At the HSE06 level, the sodium titanium sulfide Na4TiS4 (space group No. 121) shows a calculated least direct gap of 3.68 eV, a density of 1.77 g/cm³ and an energy above competing phases of 49 meV/atom.

According to r2SCAN, Li2PdAu (space group I-4m2) has a density of 8.94 g/cm³, an energy above competing phases of 39 meV/atom, a cohesive energy of 3.12 eV/atom and a states at Fermi level of 0.24 per eV per atom.

Experiment gives Na3ScF6 (P21/c) a density of 2.87 g/cm³ (β, X-ray density, X-ray diffraction). At the r2SCAN level, Na3ScF6 (space group P21/c) shows a density of 2.94 g/cm³, an energy above competing phases of -19 meV/atom and a cohesive energy of 4.77 eV/atom.

According to rev-vdW-DF2, SiHCl (space group No. 11) has a formation energy of -0.51 eV per atom.

When YC2 (I4/mmm) is measured, the volume is 13.95 Å³/atom (diffraction) and the formation enthalpy is -90.9 kJ/mol (give or take 0.059, at 298 K, by Knudsen effusion mass spectrometry). According to PBE, tetragonal YC2 (space group I4/mmm) (compare: mixture) has a volume in PBE of 13.96 Å³ per atom and a formation energy in PBE of -0.213 eV per atom.

At the r2SCAN+D4 level, yttrium(III) selenide (space group No. 63) shows a highest vibration at Γ, without the longitudinal shift of 222 cm⁻¹, a frequency of the strongest Raman line of 181 cm⁻¹ and a share of the strongest Raman line in the spectrum's area of 42 %.

Measurements on LaGeBO5 (P31) find a volume of 12.23 Å³/atom (diffraction). At the r2SCAN level, lanthanum borogermanate stillwellite (space group No. 144) shows a volume of 12.2 Å³ per atom.

When WS2 (single layer, P63/mmc) is measured, the hole mass is 0.4 m_e (monolayer, film, 110 K, ARPES). At the r2SCAN+D4, averaged at 300 K level, tungstenite (tungsten disulfide) (space group No. 194) shows a mean hole mass of 0.68 mₑ.

According to r2SCAN, the lithium silver fluoride Li4AgF5 (space group No. 12) has a magnetic moment of 0.00 μB per atom.

When LuBi2O4I (P4/mmm) is measured, the volume is 17.89 Å³/atom (diffraction). At the r2SCAN+rVV10 level, LuBi2O4I (space group No. 123) shows a volume of 17.9 Å³ per atom.

At the r2SCAN level, the sodium beryllium fluoride Na3BeF5 (space group No. 130) shows a magnetic moment of 0.00 μB per atom.

At the r2SCAN level, Ra2Pd2Tl (space group Immm) shows a volume of 30.4 Å³ per atom.

At the r2SCAN level, spinel ZnSc2Se4 shows a volume of 23.8 Å³ per atom.

Measurements on Cu2HgI4 (I-42m) find a band gap of 1.96 eV (film, optical measurement). According to HSE06, beta-copper(I) tetraiodomercurate(II) (space group No. 121) has a calculated least direct gap of 1.78 eV.

According to r2SCAN+rVV10, KTlO (space group R3m) has a static dielectric constant of 11.4.

At the r2SCAN level, Ta2Se3 (space group P21/m) shows a width of the hyperbolic range of photon energy of 0.00 eV, a chroma C* of 1, a lightness L* of 67, a redness a* of -1, a yellowness b* of 0.00 and a least plasma energy over polarisations of 1.41 eV.

According to r2SCAN, LiCdScF6 (space group P-31c) has a density of 4.20 g/cm³, an energy above competing phases of 32 meV/atom and a cohesive energy of 4.73 eV/atom.

At the at 532 nm, r2SCAN carried to HSE06's gap by Miller's rule level, Zn(BrO3)2 (space group No. 143) (wavelength: 532) shows a phase-matched effective d at 532 nm in the best direction of 3.14 pm/V, a phase-matched d²/n³ at 532 nm of 1.47 pm²/V², a powder's d at 532 nm of 4.31 pm/V and a largest d for like polarisations at 532 nm of 5.46 pm/V.

At the r2SCAN level, Tl6WO12 (space group R-3) shows a density of 10.28 g/cm³, an energy above competing phases of -3 meV/atom and a cohesive energy of 3.98 eV/atom.

According to PBEsol, Reuss's bound at 300 K, the gadolinium rhodium boride GdRh3B2 (space group No. 191) has a Reuss bulk modulus at 300 K by PBEsol of 215.8 GPa.

According to r2SCAN, LaMg2Si2H (space group No. 123) has a volume of 18.0 Å³ per atom.

As measured, HBO2 (phase not stated) has a formation enthalpy of -794.25 kJ/mol (298.15 K). According to PBEsol, metaboric acid (space group No. 19) has a formation energy of -1.96 eV per atom.

According to r2SCAN, NaAsF6 (space group C2) has a formation energy of -2.56 eV per atom.

At the r2SCAN+D4 level, mercurous molybdate (space group No. 23) shows a formation energy of -1.33 eV per atom.

According to r2SCAN, silver gallium oxide (space group No. 33) has an electron effective mass of 0.26 electron masses.

According to r2SCAN+rVV10, the rubidium barium indium iodide RbBaInI4 (space group No. 9) has a formation energy of -1.52 eV per atom.

At the r2SCAN, averaged at 300 K level, Zn3BeS4 (space group Pm) shows a mean hole mass of 0.89 mₑ.

At the isotropic Eliashberg theory in PBEsol level, SrNiSn2 intermetallic (space group No. 63) shows a superconducting temperature by isotropic Eliashberg theory of 0.3 K.

At the r2SCAN level, the titanium arsenide Ti3As (space group No. 223) shows a largest atomic moment of 0.53 μB, a magnetisation of 0.43 T, a size of the spin polarisation at Fermi level of 15 % and a lead of parallel spins over the best other order of 7.4 meV per magnetic atom.

At the HSE06 level, KBi3O4I2 (space group No. 8) shows a magnetic moment of 0.00 μB per atom.

At the a fit to the RPA's screening (on r2SCAN's bands) level, LiGeBr3 (space group No. 62) shows an inverse range of the screening of 1.19 Å⁻¹.

According to r2SCAN+rVV10, S3O8 (space group No. 1) has a magnetic moment of 0.00 μB per atom.